formula; symmetry; expt.; functional; volume [Å³/atom]
Co3NiPd4; R-3m; -; SevenNet-0 (machine-learned potential); 13
HfScW2Mo2; Imm2; -; r2SCAN; 18
silver; -; volume = 17.05 Å³/atom (293 K, diffraction); SevenNet-0 (machine-learned potential); 18
3R-MoSSe; R3m; -; SevenNet-0+D3(BJ) (machine-learned potential); 18
NaLaHf2O6; Imm2; -; PBEsol; 13
chalcopyrite cadmium tin arsenide; -; -; LDA; 28
PbSnSSe; R3m; -; PET-OMAD-S (machine-learned potential); 26
aluminum; -; volume = 16.41 Å³/atom (diffraction); EAM (force field); 17
In2GaAlAs4; Cm; -; PBEsol; 25
Cd4Hg2SSe5; P1; -; Stillinger-Weber (force field); 27
zinc blende copper(I) chloride; F-43m; volume = 19.90 Å³/atom (diffraction); PET-OMat-S+D3(BJ) (machine-learned potential); 19
HfPdSi; Pnma; volume = 16.05 Å³/atom (diffraction); PBEsol; 16
LiGaTe2; P-4m2; -; PET-OMat-S (machine-learned potential); 30
NiZnInSb; P3m1; -; PBE; 20
WTe2; Pmn21; -; PBE+D3(BJ); 25
BaCaF4; R-3m; -; PBE; 17
Sn3SiGe2C6; Cm; -; PET-OMAD-S (machine-learned potential); 14
Ga2PAs; P3m1; -; PET-MAD-S 1.6 (machine-learned potential); 22
In2GaAlO6; Cm; -; PBE; 12
AuSbTe2; R3m; -; PBEsol; 26
PtCu; P-6m2; -; EAM (force field); 13
Ca2Be4AsP3; Cm; -; PBE; 16
Pt2NiCd; C2/m; -; LDA; 14
GaAlO3; Cm; -; PBEsol; 10
In2Ga2P3As; Cmm2; -; MACE-MPA-0 (machine-learned potential); 24
Hf6W6BiSb3; R3; -; PBE; 19
wurtzite GaAs; P63mc; GaAs (F-43m): volume = 22.59 Å³/atom (diffraction); SevenNet-l3i5 (machine-learned potential); 24
AlGa7P2As6; Cm; -; PET-OMAD-S (machine-learned potential); 22
h-ZrRuP; P-62m; -; PBEsol; 15
Al4As3Sb; Pmm2; -; GFN1-xTB (tight binding); 23
Cu2Ti3TeP6O24; R3; -; MACE-MPA-0 (machine-learned potential); 13
PbMg2I6; Cm; -; PBEsol+D3(BJ); 33